Simulation summary

compound	symmetry	case	method	remark	result	observed
Pt₆VTiSc₄	C2/m	-	rMS-RPBEl	doubtful: it includes the strain energy of another functional's geometry	formation energy from the elements -1.03 eV/atom	-
MoHfGe	Pnma	+1% biaxial strain in the (010) plane	r2SCAN meta-GGA	-	calculated bandgap 0.00 eV	-
IrGaS	Pmn21	-	SOGGA	without LO-TO splitting	highest Γ-point phonon frequency 439 cm^-1	-
MgLa2Zn	Fm-3m	-	WC	without LO-TO splitting	highest Γ-point phonon frequency 212 cm^-1	-
SnNi₃	I4/mmm	-3% biaxial strain in the (110) plane, other dimensions held	PET-MAD-S 1.6 (machine-learned potential)	-	energy difference ΔE with respect to the unstrained lattice 29.41 meV/atom; average in-plane stress (σxx + σyy)/2 (tensile > 0) -13.63 GPa	-
In₅AgLa	P4/mmm	-	SCAN	-	calculated bandgap 0.00 eV	-
GaIn₂N₃	Imm2	-	GGA-PBEsol	-	formation energy from the elements -0.16 eV/atom	-
Be3HgS3Se	R3m	-	DFT-LDA	-	calculated bandgap 0.25 eV	-
CaSrO₂	R3̄m	-	mTASK	-	electron effective mass 0.55 mₑ	-
Pt₃Nb₂	I4/mmm	-	r2SCAN meta-GGA	-	elastic stiffness c33 396.1 GPa; elastic stiffness c44 123.2 GPa; Poisson's ratio (Hill) 0.308; longitudinal wave speed cL in a polycrystal 4.916 km s⁻¹; speed of sound (shear waves, polycrystal) 2.589 km s⁻¹; ΘD (elastic) 342.1 K	-
ReTi₂V₉	Cmmm	+3% biaxial strain in the (010) plane	PET-OMat-S (machine-learned potential)	-	volume 14.3 Å3/atom	-
AlAsO₄	P3₁21	-	PET-OMat-S (machine-learned potential)	-	volume 14.6 Å3/atom	volume 13.63 Å³/atom (293 K, diffraction)